formula, space group, method, r2SCAN+U volume at 300 K including vibrational effects [Å³ per atom], experiment
CaLaCrTiO6, "Pc, no. 7", "r²SCAN+U, at 300 K with vibrations", 11.66, -
scheelite-type barium molybdate(VI), -, "r²SCAN+U, at 300 K with vibrations", 16.99, "volume = 16.67 Å³/atom (298 K, diffraction)"